{"formula": "C54-TiSi2", "case": "+2% isotropic strain within the (001) plane", "xc": "BLYP", "density of states within about 0.2 eV of the Fermi level [states/eV per atom]": 0.355}
{"formula": "Co2PdNiGe4", "sg": "Pm", "case": "+1% uniaxial strain along [010]", "xc": "DFT (PBE)", "density of states within about 0.2 eV of the Fermi level [states/eV per atom]": 0.300}
{"formula": "Ga2PSb", "sg": "P3m1, no. 156", "case": "in the Al2PSb lattice", "xc": "DFT (PBE)", "density of states within about 0.2 eV of the Fermi level [states/eV per atom]": 0.057}
{"formula": "B2 AlNi", "sg": "Pm-3m, no. 221", "xc": "SCAN", "density of states within about 0.2 eV of the Fermi level [states/eV per atom]": 0.396, "mean Fermi velocity [10⁵ m/s]": 7.609}
{"formula": "WN", "sg": "P6_3/mmc, no. 194", "case": "-1.5% isotropic strain within the (0001) plane", "xc": "r2SCAN meta-GGA", "density of states within about 0.2 eV of the Fermi level [states/eV per atom]": 0.285, "energy relative to the unstrained cell [meV/atom]": 12.51, "mean in-plane stress, positive in tension [GPa]": -13.49}
{"formula": "ZrMo3N4", "sg": "P-3m1", "xc": "r2SCAN meta-GGA", "density of states within about 0.2 eV of the Fermi level [states/eV per atom]": 0.372}
{"formula": "Mg5Al3", "sg": "C2, no. 5", "xc": "r2SCAN meta-GGA", "density of states within about 0.2 eV of the Fermi level [states/eV per atom]": 0.406}
{"formula": "Sn3Si5", "sg": "P3m1, no. 156", "case": "in the Ge3Si5 lattice", "xc": "LAK", "density of states within about 0.2 eV of the Fermi level [states/eV per atom]": 0.200}
{"formula": "ScV2N2I", "sg": "P-6m2, no. 187", "xc": "AM05", "density of states within about 0.2 eV of the Fermi level [states/eV per atom]": 0.701}
{"formula": "SnCd3Se2Te2", "sg": "P4mm", "case": "+3% biaxial strain in the (001) plane, other dimensions held", "xc": "r²SCAN+rVV10", "density of states within about 0.2 eV of the Fermi level [states/eV per atom]": 0.171}
{"formula": "RuNiAl2", "sg": "Fm-3m, no. 225", "xc": "r2SCAN meta-GGA", "density of states within about 0.2 eV of the Fermi level [states/eV per atom]": 0.378, "mean Fermi velocity [10⁵ m/s]": 4.436, "shear modulus (Hill average) [GPa]": 100.8, "Young's modulus (Hill average) [GPa]": 258.7, "elastic constant C11 [GPa]": 291.6, "elastic constant C12 [GPa]": 152.6}
{"formula": "NbS", "sg": "F-43m", "xc": "WC", "density of states within about 0.2 eV of the Fermi level [states/eV per atom]": 1.222, "mean Fermi velocity [10⁵ m/s]": 3.937, "energy relative to the P-6m2 structure [meV/atom]": 705.5}
{"formula": "TaReSSe3", "sg": "P3m1, no. 156", "xc": "PBE+D3(BJ)", "density of states within about 0.2 eV of the Fermi level [states/eV per atom]": 0.708, "spin polarisation near the Fermi level [%]": 12.20, "largest spin moment on one atom [μB]": 0.235}
{"formula": "SiSn", "sg": "Cm", "case": "+2% biaxial strain in the (100) plane, other dimensions held", "xc": "optB88-vdW", "density of states within about 0.2 eV of the Fermi level [states/eV per atom]": 0.045}
{"formula": "VSiCSn", "sg": "P3m1, no. 156", "xc": "DFT (PBE)", "density of states within about 0.2 eV of the Fermi level [states/eV per atom]": 0.507, "mean Fermi velocity [10⁵ m/s]": 2.613, "spin polarisation near the Fermi level [%]": 54.97, "largest spin moment on one atom [μB]": 2.818}
{"formula": "TaNbCN", "sg": "P3m1", "case": "-2.4% uniaxial strain along [0001]", "xc": "DFT (PBEsol)", "density of states within about 0.2 eV of the Fermi level [states/eV per atom]": 0.484, "mean Fermi velocity [10⁵ m/s]": 3.927, "energy relative to the unstrained cell [meV/atom]": 16.21, "uniaxial stress, positive in tension [GPa]": -19.99}
{"formula": "orthorhombic OsB2", "sg": "Pmmn", "case": "at 4 GPa", "measured": "OsB2 (Pmmn) at ambient pressure: melting point 2140 K (roughly)", "xc": "r2SCAN meta-GGA", "density of states within about 0.2 eV of the Fermi level [states/eV per atom]": 0.185, "melting point [K]": 2209}
{"formula": "Sc2Ni2SnSe", "sg": "R3m, no. 160", "xc": "DFT (PBEsol)", "remark": "doubtful", "density of states within about 0.2 eV of the Fermi level [states/eV per atom]": 0.103}
{"formula": "TiNbSi4", "sg": "F222", "case": "+1.6% uniaxial strain along [100], other dimensions held", "xc": "r2SCAN meta-GGA", "density of states within about 0.2 eV of the Fermi level [states/eV per atom]": 0.236}
{"formula": "Hf4CN3", "sg": "Cmmm, no. 65", "case": "+0.75% [010] uniaxial strain", "xc": "DFT (PBE)", "density of states within about 0.2 eV of the Fermi level [states/eV per atom]": 0.236}
{"formula": "anti-NiAs-type NbN", "case": "-1% isotropic strain within the (0001) plane", "xc": "DFT (PBE)", "density of states within about 0.2 eV of the Fermi level [states/eV per atom]": 0.188, "mean Fermi velocity [10⁵ m/s]": 4.656, "energy relative to the unstrained cell [meV/atom]": 4.998, "mean in-plane stress, positive in tension [GPa]": -7.394}
{"formula": "CrReS6", "sg": "P4/m", "case": "at 20 GPa", "xc": "DFT (PBE)", "density of states within about 0.2 eV of the Fermi level [states/eV per atom]": 0.390}
{"formula": "Mn2FeNi", "sg": "P4/mmm", "xc": "LAK", "density of states within about 0.2 eV of the Fermi level [states/eV per atom]": 0.552, "spin polarisation near the Fermi level [%]": -59.17, "largest spin moment on one atom [μB]": 3.761}
{"formula": "PbTaGe2", "sg": "Pmm2, no. 25", "xc": "DFT (PBEsol)", "remark": "doubtful", "density of states within about 0.2 eV of the Fermi level [states/eV per atom]": 0.405}